[PBE+U] CrAsO4 in Pnma: net magnetization = 0.50 μ_B/atom
[DFT (r2SCAN)] dinickel germanide in P63/mmc, no. 194, at 4.5 GPa: mean atomic volume = 11.3 Å^3/atom
[MACE-MPA-0 (machine-learned potential)] KLiTa2O6 in R32, no. 155: minimum optical phonon frequency ω_min at the Γ point (imaginary modes negative) = -181.3 cm⁻¹
[DFT-PBE] Pt4Ge3Si3 in P-6m2, no. 187: a-axis length = 4.021 Å, c-axis lattice parameter = 12.37 Å, D_calc = 10.38 g cm⁻³, mean distance to the closest neighbouring atom = 2.527 Å
[DFT (r2SCAN)] LaMn6CoO12 in C2/m, no. 12: largest atomic spin magnetic moment = 3.910 μ_B
[MACE-MPA-0 (machine-learned potential)] Ga2AlPAs2 in P3m1, no. 156, +0.75% biaxial strain in the (11-20) plane: energy relative to the unstrained structure = 1.170 meV atom⁻¹, mean in-plane stress (negative in compression) = 1.099 GPa
[SevenNet-l3i5 (machine-learned potential)] anti-Ruddlesden-Popper Ca4Sb2O in I4/mmm: mean atomic volume = 25.9 Å^3/atom; vs expt.: volume 25.53 Å³/atom (diffraction)
[DFT-PBE] CdHgZn2S4 in P3m1, no. 156: directionally averaged hole effective mass (harmonic mean) = 0.309 m_e
[PET-OMAD-S (machine-learned potential)] Ge3Si3N8 in R3, +0.5% uniaxial strain along [0001]: mean atomic volume = 10.5 Å^3/atom
[PBE0@PBE] kesterite Ag2ZnSiSe4, +1% uniaxial strain along [100]: calculated minimum direct band gap = 2.419 eV
[AM05] FeScO3 in R32, no. 155, on the lattice of FeGaO3: largest atomic spin magnetic moment = 3.484 μ_B; vs expt.: unstrained FeScO3 (R3c): ordered moment 3.71 μB (for Fe, roughly, at 5 K)
[vdW-DF] WSnSeTe3 in P3m1 (remark: doubtful: it includes the strain energy of another functional's geometry): formation enthalpy = 0.16 eV atom⁻¹
[bond-order (force field)] CdZnTe2 in P3m1, no. 156, +1% biaxial strain in the (0001) plane: mean atomic volume = 31.1 Å^3/atom
[PET-OMAD-S (machine-learned potential)] zinc-blende AlAs in F-43m, -4.5% biaxial strain in the (110) plane: mean atomic volume = 21.6 Å^3/atom; vs expt.: unstrained AlAs (F-43m): volume 22.67 Å³/atom (diffraction)
[DFT-PBE] B2NP in R3m, -2% biaxial strain in the (0001) plane (remark: doubtful: the gap is so narrow that the bands may be crossed or inverted): calculated E_gap = 0.10 eV
[HSE06@PBE] gallium nitride, 2D form: IP = 6.19 eV